Simulation summary

crystal  symmetry  case  theory  remark  result  measured
CaBeSi  I41md  -  DFT (r2SCAN)  -  net magnetic moment 0.0 μB per atom  -
MnFeCo4Ge2  R-3m  -  DFT (r2SCAN)  -  formation energy -0.3 eV per atom  -
HgCd2F6  I4/mmm  -  hybrid DFT (HSE06)  -  calculated least direct gap 4.07 eV  -
double perovskite Ca2ScNbO6  -  -  DFT (r2SCAN)  -  net magnetic moment 0.0 μB per atom  -
Rb3SbTe4  P1  -  r²SCAN+rVV10  -  formation energy -0.8 eV per atom  -
Eu2PaO4Cl  P4/mmm  -  DFT (r2SCAN)  the magnetic order is undecided  net magnetic moment 1.8 μB per atom  -
Cs2TlAgCl6  Fm-3m  -  hybrid DFT (HSE06)  -  calculated band gap 0.7 eV  band gap = 2.0 eV
RbNaZnO2  C2/c  H interstitial  r²SCAN, against HSE06's band edges  -  defect's donor level, below the conduction-band bottom 0.48 eV; defect's acceptor level, above the valence-band top 2.95 eV; defect's deepest level, from the nearer band edge 0.48 eV  -
GaAs grown at 520 °C (anion share 0.5) with Be at a doping level of 10^18.5 cm⁻³  -  -  VASP (PBEsol)  -  log10 of the holes per cm³ 18.50; supersaturation -0.642 eV  -
ordered Rb0.5Li0.5YO2  R3m  -  DFT (r2SCAN)  -  density 4.56 g/cm³; energy above competing phases 57 meV/atom; cohesive energy 5.76 eV/atom  -
Si: the Si(001) surface with 1 Al and 3 N added, structure dd8186  -  -  Ours   (PBEsol)  -  energy from the start -1.01 eV  -
Pd/Rh(100) system at a growth temperature of 450 K and a deposition flux of 0.125 monolayers/s  -  -  PBE hop and exchange barriers with kinetic Monte Carlo  -  atoms swapped into the seed 0.0 %  -
magnesium-doped CuScO2 with a dopant concentration of 10^18 cm⁻³, annealed at 550 °C after growth at 550 °C, an anion share of 0.53, a copper share of 1 and a hydrogen partial pressure of 10^−1.5 bar  -  -  VASP (PBEsol)  hydrogen from H2 or its compound with the anion, whichever gives it the lower chemical potential  acceptor level 0.256 eV  -
CsLaRh4Ge4  P4/mmm  -  DFT (r2SCAN)  -  volume 22 Å³ per atom  -
GaAlO3  Pna21  -  hybrid DFT (HSE06)  -  calculated band gap 5.4 eV  GaAlO3 (alloy, R-3c): band gap = 6.45 eV (film, XPS energy-loss onset)
Zr2HgH2  I4/mmm  -  r²SCAN+rVV10  -  formation energy -0.5 eV per atom  -
MgAl2Te4  R-3m  -  rev-vdW-DF2  -  calculated band gap 0.6 eV  -
Na5Lu6AuS12  C2  -  hybrid DFT (HSE06)  -  calculated band gap 3.1 eV  -
CsAlSe2  C2/c  -  DFT (r2SCAN)  -  static dielectric constant 7  -
YAgS2  P1  -  DFT (r2SCAN)  -  density 4.90 g/cm³; energy above competing phases 22 meV/atom; cohesive energy 4.77 eV/atom  -
sodium-doped Cu2O with a dopant concentration of 10^19.6 cm⁻³, annealed at 550 °C after growth at 1100 °C, an anion share of 1 and a hydrogen partial pressure of 10^−0.5 bar  -  -  Ours   (r²SCAN)  hydrogen from H2 or its compound with the anion, whichever gives it the lower chemical potential  acceptor level 0.145 eV  -
Li4MgTe3  Ibca  H interstitial  the study of a defect (r²SCAN, against HSE06's band edges)  -  defect's formation energy in mid-gap, under the growth that favours it 1.64 eV; formation energy of interstitial H⁺ at the valence-band top 0.57 eV  -
LaTh3N5  Cm  -  hybrid DFT (HSE06)  -  calculated band gap 1.8 eV  -
NaCl-type protactinium carbide  -  -  r²SCAN+rVV10  -  formation energy -0.6 eV per atom  -